With PET-OMat-S (machine-learned potential), we obtain for Al2MoO6 (space group No. 162) (remark: without LO-TO splitting) a top optical phonon of 793 cm-1.

Calculations on RhCo2 (space group P-6m2) (+1% uniaxial strain along [0001]) with PBE (remark: doubtful) yield an energy relative to the unstrained cell of 1.175 meV/atom.

Calculations on Fe2Co3PdNi2 (space group No. 25) with PBE yield a net moment of 1.51 μB/atom.

With PBE, we obtain for Al4TiC4 (space group No. 164) a lattice constant a of 3.300 Å, a lattice constant c of 21.62 Å, a density of 3.321 g/cm³ and a mean distance to the nearest neighbour of 2.020 Å.

With PBE, we obtain for Y2ScInN4 (space group No. 119) (+3% biaxial strain in the (001) plane) (remark: doubtful) a hole mass (harmonic mean over directions) of 0.344 m_e.

With MACE-MPA-0+D3(BJ) (machine-learned potential), we obtain for Al4TeSe2S (space group P3m1) a shear modulus (Hill average) of 12.79 GPa, a Young's modulus (Hill average) of 32.86 GPa, an elastic constant C11 of 61.88 GPa, an elastic constant C12 of 21.41 GPa, an elastic constant C13 of 13.87 GPa and an elastic constant C33 of 27.72 GPa.

With r2SCAN, we obtain for 15R-carborundum (-0.5% biaxial strain in the (0001) plane) a computed band gap of 2.30 eV. Experiment gives unstrained SiC (15R, R3m) a band gap of 2.99 eV.

Calculations on orthorhombic nickel monosilicide (space group No. 62) (at 6 GPa) with MS2 yield a computed band gap of 0.00 eV. As measured, NiSi (Pnma) at ambient pressure has a band gap of 0 eV (a metal, no gap).

Calculations on InGaP2 (space group No. 156) (-3% uniaxial strain along [1-100]) with HSE06@PBE yield a computed smallest direct gap of 1.209 eV. In experiments on unstrained Ga0.5In0.5P (alloy, F-43m), the band gap is 1.85 eV (direct).

With PBEsol, we obtain for LaSbSc2O6 (space group No. 155) a computed band gap of 1.11 eV.

Calculations on A15 vanadium-gallium (+1.8% shear strain between [001] and [110]) with SevenNet-0 (machine-learned potential) yield an energy relative to the unstrained cell of 0.647 meV/atom and a shear stress of 0.838 GPa.

Calculations on α-gallium(III) phosphate with PBEsol (remark: doubtful: the differences between the cells may be largely numerical noise or rounding) yield a hole mass (harmonic mean over directions) of 6.258 m_e.

With PBEsol, we obtain for InAl3P2As2 (space group No. 160) a mean electron mass of 0.33 m_e.

Calculations on Ru5Pt (space group No. 187) with MACE-MPA-0 (machine-learned potential) yield an elastic constant C44 of 139.5 GPa, a Poisson's ratio (Hill average) of 0.271, a longitudinal speed of sound in a polycrystal of 6.364 km/s, a transverse speed of sound in a polycrystal of 3.567 km/s and an elastic Debye temperature of 488.9 K.

Calculations on Ca2TiSiO6 (space group Fm-3m) with PET-OMAD-S (machine-learned potential) yield a volume of 10.1 Å³/atom. When it is measured, the volume is 10.17 Å³/atom (diffraction).

Calculations on Li2AgPd (space group No. 225) with RPBE yield a volume of 15.2 Å³/atom.

With PBEsol, we obtain for MgCdIn4O8 (space group No. 216) (-3% uniaxial strain along [110], other dimensions held) a uniaxial stress, positive in tension of -6.855 GPa.

Calculations on BaMnPbBi (space group No. 44) (+3.6% uniaxial strain along [001]) with PBE yield a longest distance from Ba to its first shell of neighbours of 4.177 Å and a mean transverse strain of -1.179 %.

With SevenNet-l3i5 (machine-learned potential), we obtain for diindium trioxide (In2O3) (space group No. 115) a volume of 14.7 Å³/atom. When In2O3 (R-3c) is measured, the volume is 12.61 Å³/atom (diffraction).

With PET-OMAD-S (machine-learned potential), we obtain for GaAlAsSb (space group No. 160) a lowest optical phonon at the zone centre (negative if imaginary) of 52.44 cm⁻¹.

With PBEsol, we obtain for CuAu-I-type Ga2AsSb a shear modulus (Hill average) of 35.00 GPa, a Young's modulus (Hill average) of 87.55 GPa, an elastic constant C11 of 110.2 GPa, an elastic constant C12 of 23.15 GPa, an elastic constant C13 of 42.01 GPa and an elastic constant C33 of 92.43 GPa.

With PBE, we obtain for Hf3MoN2 (space group No. 38) (on the lattice of Hf3ZrN2) a computed band gap of 0.00 eV.

Calculations on Gd2CuO4 (space group I4/mmm) with PBEsol yield a net moment of 2.00 μB/atom.

With vdW-DF, we obtain for MoNbCN (space group R3m) a density of states within about 0.2 eV of the Fermi level of 0.429 states/eV per atom.